Computed values

WO3 in Pm-3m; PBEsol; unit-cell parameter a 3.808 Å; theoretical density 6.973 g/cm³; avg. NN distance rNN 1.904 Å [expt.: a = 3.772 Å (powder); WO3 (P21/c): density = 7.16 g/cm³ (crystalline, approximate)]
V3Fe3Co2 in P-4m2, +0.5% biaxial strain in the (001) plane; PBEsol; mean atomic volume 11.4 Å^3/atom
In3GaO6 in R3; PBEsol; unit-cell parameter a 5.392 Å; lattice parameter c 14.23 Å; theoretical density 7.093 g/cm³; avg. NN distance rNN 2.050 Å; minimum distance from In to its nearest neighbors 2.111 Å; largest In–ligand distance in the first coordination shell 2.277 Å
rock-salt SnSb in Fm-3m, -1% uniaxial deformation along [111]; PBE; calculated band gap 0.00 eV [expt.: unstrained SnSb (alloy, R-3m): band gap = 0 eV (metallic, no gap)]
Ge2BiSb3Te8 in R3m, (0001) in-plane biaxial strain of -0.5%; PBE; mean atomic volume 30.9 Å^3/atom
PdNiGe in P3m1, (0001) in-plane biaxial strain of -0.8%; PBEsol (remark: doubtful: it relaxed to a cell whose proportions differ from the given one's by over 8%); mean atomic volume 13.4 Å^3/atom
H2NiSO5 in C2/c, -1% uniaxial deformation along [001]; SevenNet-0 (machine-learned potential); mean atomic volume 9.8 Å^3/atom [expt.: unstrained H2NiSO5 (C2/c): volume = 9.50 Å³/atom (diffraction)]
AlCu in Cmmm; PBE; calculated band gap 0.00 eV [expt.: AlCu (body-centered orthorhombic): band gap = 0 eV (metallic, no gap)]
CeAsS in P4/nmm; r²SCAN (remark: doubtful: the cells may be in different spin or electronic states, so their differences needn't come from the stated change); magnetic moment per atom 0.23 μB/atom
MoSSe, sheet; PBEsol (remark: doubtful); ionization potential 6.02 eV
face-centered cubic Ti; PBEsol; mean atomic volume 16.6 Å^3/atom [expt.: Ti (P63/mmc): volume = 17.66 Å³/atom (diffraction)]
ZrVS4 in Pc, ferromagnetic configuration; PBEsol; unit-cell parameter a 5.860 Å; lattice parameter b 6.150 Å; lattice parameter c 5.827 Å; theoretical density 4.278 g/cm³; avg. NN distance rNN 2.397 Å; β angle of the conventional unit cell 91.55 deg
CeO2 in I41/amd; PBE; mean atomic volume 18.2 Å^3/atom [expt.: CeO2 (Fm-3m): volume = 13.19 Å³/atom (295 K, diffraction)]
Li2LuCl5 in I4/m, -1.5% uniaxial deformation along [110]; LDA; mean atomic volume 21.1 Å^3/atom
Sn8S7Se in Fmm2; rev-vdW-DF2; theoretical density 5.297 g/cm³; avg. NN distance rNN 2.619 Å; unit-cell parameter a 8.241 Å; lattice parameter b 8.260 Å; lattice parameter c 23.08 Å; avg. NN distance at the Sn site (5 neighbors) 2.868 Å
MoReS4 in R3m, at p = 1.5 GPa; PBE+D3(BJ); unit-cell parameter a 3.131 Å; lattice parameter c 35.18 Å; theoretical density 6.845 g/cm³; avg. NN distance rNN 2.393 Å; minimum distance from S to its nearest neighbors 2.386 Å; largest S–ligand distance in the first coordination shell 2.404 Å
Pb2AsVO6 in P4/mmm; PBEsol; mean atomic volume 11.8 Å^3/atom
ZnMn2O4 in Fddd; r²SCAN; largest local spin magnetic moment μ_spin 3.710 Bohr magnetons
C2Si in Imm2; HSE06@PBE; calculated band gap 2.09 eV
Ga2AlSbAs2 in I-4m2; LDA; effective mass of electrons 0.03 m_0
Cu2TlTe2 in I4/mmm; PBEsol; N(E) within ~0.2 eV of EF 0.322 states/eV per atom; Drude ħω_p (rms average over x, y and z) 3.690 eV; ωp (basal plane) 4.242 eV; c-axis Drude plasma frequency 2.203 eV; direction-averaged ρλ 23.13 10⁻¹⁶ Ω m²; ρλ figure of merit for basal-plane transport 17.41 10⁻¹⁶ Ω m²
SiWO5 in I4mm, at p = 10 GPa; HSE06@PBE; calculated Eg^dir 3.752 eV
MnCoNi6 in C2/m; PBE; mean atomic volume 11.2 Å^3/atom
Si4Ge3Sn in Pm, (001) in-plane biaxial strain of +2%; HSE06 (remark: doubtful: the step to a band edge, which was taken from another method's bands, may not hold here); calculated Eg^dir 0.701 eV